Within r2SCAN shifted to the HSE06 gap, monoclinic YScGeO5 (C2/c, no. 15) is found to have a static refractive index n(0) of 1.89, an ε_inf of 3.56, a refractive index at a wavelength of 589 nm of 1.92, a double refraction at long wavelengths of 0.087, a birefringence at a wavelength of 589 nm of 0.092 and a V_d of 44. monoclinic Rb3PmF6 (P2_1/c, no. 14) was studied in r2SCAN shifted to the HSE06 gap, where its static refractive index n(0) equals 1.42, its ε_inf equals 2.02, its refractive index at a wavelength of 589 nm equals 1.43, its double refraction at long wavelengths equals 0.005, its birefringence at a wavelength of 589 nm equals 0.005 and its V_d equals 91. monoclinic Li3Ni2SbO6 (C2/m, no. 12) was studied in r2SCAN+U shifted to the HSE06 gap, where its static refractive index n(0) equals 1.89, its ε_inf equals 3.59, its refractive index at a wavelength of 589 nm equals 1.93, its double refraction at long wavelengths equals 0.073, its birefringence at a wavelength of 589 nm equals 0.081 and its V_d equals 40. Within r2SCAN shifted to the HSE06 gap, Ce2O2Te (I4/mmm) is found to have a static refractive index n(0) of 2.34, an ε_inf of 5.47, a refractive index at a wavelength of 589 nm of 2.46, a double refraction at long wavelengths of 0.080, a birefringence at a wavelength of 589 nm of 0.073 and a photon energy hν at the 1 per micron onset of direct absorption of 2.73 eV. Within r2SCAN shifted to the HSE06 gap, tetragonal NdMnAsO (P4/nmm, no. 129) is found to have a static refractive index n(0) of 2.93, an ε_inf of 8.58, a refractive index at a wavelength of 589 nm of 3.35, a double refraction at long wavelengths of 0.308, a birefringence at a wavelength of 589 nm of 0.324 and a photon energy hν at the 1 per micron onset of direct absorption of 1.75 eV. chalcopyrite magnesium silicon diphosphide was studied in r2SCAN shifted to the HSE06 gap, where its static refractive index n(0) equals 2.77, its ε_inf equals 7.66, its refractive index at a wavelength of 589 nm equals 3.01, its double refraction at long wavelengths equals 0.024, its birefringence at a wavelength of 589 nm equals 0.049 and its photon energy hν at the 1 per micron onset of direct absorption equals 2.84 eV. Measurements on MgSiP2 (I-42d) find an electronic permittivity of 7.423 (single crystal, in the basal plane, ellipsometry). Within r2SCAN+rVV10 shifted to the HSE06 gap, Ag2PdBr4 (Cmce) is found to have a static refractive index n(0) of 2.42, an ε_inf of 5.87, a refractive index at a wavelength of 589 nm of 2.88, a double refraction at long wavelengths of 0.055, a birefringence at a wavelength of 589 nm of 0.333 and a photon energy hν at the 1 per micron onset of direct absorption of 1.90 eV. Within r2SCAN+rVV10 shifted to the HSE06 gap, trigonal KBiCdCl6 (P-31c, no. 163) is found to have a static refractive index n(0) of 1.84, an ε_inf of 3.40, a refractive index at a wavelength of 589 nm of 1.89, a double refraction at long wavelengths of 0.034, a birefringence at a wavelength of 589 nm of 0.038 and a V_d of 24. Within r2SCAN+rVV10 shifted to the HSE06 gap, tetragonal K2CdBr2F2 (I4/mmm, no. 139) is found to have a static refractive index n(0) of 1.67, an ε_inf of 2.80, a refractive index at a wavelength of 589 nm of 1.70, a double refraction at long wavelengths of 0.089, a birefringence at a wavelength of 589 nm of 0.099 and a V_d of 40. tetragonal Ca2SeF2 (I4/mmm, no. 139) was studied in r2SCAN shifted to the HSE06 gap, where its static refractive index n(0) equals 1.99, its ε_inf equals 3.97, its refractive index at a wavelength of 589 nm equals 2.06, its double refraction at long wavelengths equals 0.137, its birefringence at a wavelength of 589 nm equals 0.171 and its V_d equals 20. Ca2YOsO6 (P21/c) was studied in r2SCAN shifted to the HSE06 gap, where its static refractive index n(0) equals 2.12, its ε_inf equals 4.52, its refractive index at a wavelength of 589 nm equals 2.23, its double refraction at long wavelengths equals 0.032, its birefringence at a wavelength of 589 nm equals 0.067 and its photon energy hν at the 1 per micron onset of direct absorption equals 2.84 eV. tetragonal Rb2K5O2Br3 (I4/mmm, no. 139) was studied in r2SCAN+rVV10 shifted to the HSE06 gap, where its static refractive index n(0) equals 1.63, its ε_inf equals 2.67, its refractive index at a wavelength of 589 nm equals 1.70, its double refraction at long wavelengths equals 0.034, its birefringence at a wavelength of 589 nm equals 0.038 and its photon energy hν at the 1 per micron onset of direct absorption equals 2.34 eV. Within r2SCAN+rVV10 shifted to the HSE06 gap, cubic Na6SrBr8 (Fm-3m, no. 225) is found to have a static refractive index n(0) of 1.70, an ε_inf of 2.89, a refractive index at a wavelength of 589 nm of 1.73, a V_d of 36, a photon energy hν at the 1 per micron onset of direct absorption of 5.51 eV and a calculated absorption onset energy minus bandgap of 0.01 eV. monoclinic TlCuSbBr6 (C2, no. 5) was studied in r2SCAN+rVV10 shifted to the HSE06 gap, where its static refractive index n(0) equals 2.34, its ε_inf equals 5.49, its refractive index at a wavelength of 589 nm equals 2.31, its double refraction at long wavelengths equals 0.232, its birefringence at a wavelength of 589 nm equals 0.667 and its photon energy hν at the 1 per micron onset of direct absorption equals 1.36 eV. Within r2SCAN+rVV10 shifted to the HSE06 gap, orthorhombic SrCa2PbS4 (Imma, no. 74) is found to have a static refractive index n(0) of 2.39, an ε_inf of 5.72, a refractive index at a wavelength of 589 nm of 2.53, a double refraction at long wavelengths of 0.011, a birefringence at a wavelength of 589 nm of 0.015 and a V_d of 13. cubic LiSrRhH6 (F-43m, no. 216) was studied in r2SCAN shifted to the HSE06 gap, where its static refractive index n(0) equals 1.95, its ε_inf equals 3.82, its refractive index at a wavelength of 589 nm equals 2.01, its V_d equals 27, its photon energy hν at the 1 per micron onset of direct absorption equals 4.94 eV and its calculated absorption onset energy minus bandgap equals 0.67 eV. Within r2SCAN shifted to the HSE06 gap, monoclinic lutetium hafnate (C2/m, no. 12) is found to have a static refractive index n(0) of 1.85, an ε_inf of 3.42, a refractive index at a wavelength of 589 nm of 1.87, a double refraction at long wavelengths of 0.031, a birefringence at a wavelength of 589 nm of 0.032 and a V_d of 49. Within r2SCAN shifted to the HSE06 gap, monoclinic NaAg2InF6 (P2_1/c, no. 14) is found to have a static refractive index n(0) of 1.57, an ε_inf of 2.46, a refractive index at a wavelength of 589 nm of 1.58, a double refraction at long wavelengths of 0.004, a birefringence at a wavelength of 589 nm of 0.005 and a V_d of 52. Within r2SCAN+rVV10 shifted to the HSE06 gap, monoclinic Cs2CuCrS4 (C2/c, no. 15) is found to have a static refractive index n(0) of 2.31, an ε_inf of 5.34, a refractive index at a wavelength of 589 nm of 2.65, a double refraction at long wavelengths of 0.202, a birefringence at a wavelength of 589 nm of 0.239 and a photon energy hν at the 1 per micron onset of direct absorption of 1.49 eV. Li2NbS3 (P-1) was studied in r2SCAN shifted to the HSE06 gap, where its static refractive index n(0) equals 2.93, its ε_inf equals 8.58, its refractive index at a wavelength of 589 nm equals 2.91, its double refraction at long wavelengths equals 0.396, its birefringence at a wavelength of 589 nm equals 0.689 and its photon energy hν at the 1 per micron onset of direct absorption equals 1.23 eV. monoclinic Bi2CoO5 (C2/c, no. 15) was studied in r2SCAN+U shifted to the HSE06 gap, where its static refractive index n(0) equals 3.42, its ε_inf equals 11.7, its refractive index at a wavelength of 589 nm equals 2.40, its double refraction at long wavelengths equals 1.304, its birefringence at a wavelength of 589 nm equals 0.613 and its photon energy hν at the 1 per micron onset of direct absorption equals 0.59 eV. monoclinic Ba3Mo2O8 (C2, no. 5) was studied in r2SCAN+U shifted to the HSE06 gap, where its static refractive index n(0) equals 2.03, its ε_inf equals 4.13, its refractive index at a wavelength of 589 nm equals 2.14, its double refraction at long wavelengths equals 0.020, its birefringence at a wavelength of 589 nm equals 0.053 and its photon energy hν at the 1 per micron onset of direct absorption equals 2.18 eV. Within r2SCAN shifted to the HSE06 gap, rhombohedral LaAc3Al4O12 (R-3m, no. 166) is found to have a static refractive index n(0) of 1.99, an ε_inf of 3.97, a refractive index at a wavelength of 589 nm of 2.02, a double refraction at long wavelengths of 0.001, a birefringence at a wavelength of 589 nm of 0.001 and a V_d of 54. TlSeS2 (P1) was studied in r2SCAN+rVV10 shifted to the HSE06 gap, where its static refractive index n(0) equals 2.74, its ε_inf equals 7.53, its refractive index at a wavelength of 589 nm equals 3.58, its double refraction at long wavelengths equals 0.255, its birefringence at a wavelength of 589 nm equals 1.078 and its photon energy hν at the 1 per micron onset of direct absorption equals 1.95 eV. K3La(BO3)2 (Pnnm) was studied in r2SCAN shifted to the HSE06 gap, where its static refractive index n(0) equals 1.63, its ε_inf equals 2.66, its refractive index at a wavelength of 589 nm equals 1.65, its double refraction at long wavelengths equals 0.035, its birefringence at a wavelength of 589 nm equals 0.037 and its V_d equals 52. monoclinic RbPbVBr6 (C2, no. 5) was studied in r2SCAN+U+rVV10 shifted to the HSE06 gap, where its static refractive index n(0) equals 1.93, its ε_inf equals 3.71, its refractive index at a wavelength of 589 nm equals 2.14, its double refraction at long wavelengths equals 0.106, its birefringence at a wavelength of 589 nm equals 0.315 and its photon energy hν at the 1 per micron onset of direct absorption equals 2.15 eV. Within r2SCAN shifted to the HSE06 gap, LiTl2Np3O12 (R-3m) is found to have a static refractive index n(0) of 2.18, an ε_inf of 4.75, a refractive index at a wavelength of 589 nm of 2.31, a double refraction at long wavelengths of 0.122, a birefringence at a wavelength of 589 nm of 0.219 and a photon energy hν at the 1 per micron onset of direct absorption of 3.12 eV. monoclinic C10H20N2NiS4 (P2_1/c, no. 14) was studied in r2SCAN+rVV10 shifted to the HSE06 gap, where its static refractive index n(0) equals 1.80, its ε_inf equals 3.23, its refractive index at a wavelength of 589 nm equals 1.85, its double refraction at long wavelengths equals 0.200, its birefringence at a wavelength of 589 nm equals 0.228 and its V_d equals 21. monoclinic C8H6Mn2O6S3 (P2_1/m, no. 11) was studied in r2SCAN+rVV10 shifted to the HSE06 gap, where its static refractive index n(0) equals 1.88, its ε_inf equals 3.52, its refractive index at a wavelength of 589 nm equals 1.93, its double refraction at long wavelengths equals 0.042, its birefringence at a wavelength of 589 nm equals 0.052 and its V_d equals 22. Within r2SCAN shifted to the HSE06 gap, tetragonal Zn2SnSiAs4 (I-4, no. 82) is found to have a static refractive index n(0) of 3.34, an ε_inf of 11.2, a refractive index at a wavelength of 589 nm of 4.06, a double refraction at long wavelengths of 0.002, a birefringence at a wavelength of 589 nm of 0.061 and a photon energy hν at the 1 per micron onset of direct absorption of 1.44 eV. α-ADN ((NH4)(N3O4)) was studied in r2SCAN+rVV10 shifted to the HSE06 gap, where its static refractive index n(0) equals 1.73, its ε_inf equals 3.01, its refractive index at a wavelength of 589 nm equals 1.78, its double refraction at long wavelengths equals 0.347, its birefringence at a wavelength of 589 nm equals 0.405 and its V_d equals 21. K2ThCl8 (C2/m) was studied in r2SCAN+rVV10 shifted to the HSE06 gap, where its static refractive index n(0) equals 1.66, its ε_inf equals 2.76, its refractive index at a wavelength of 589 nm equals 1.69, its double refraction at long wavelengths equals 0.229, its birefringence at a wavelength of 589 nm equals 0.267 and its V_d equals 28.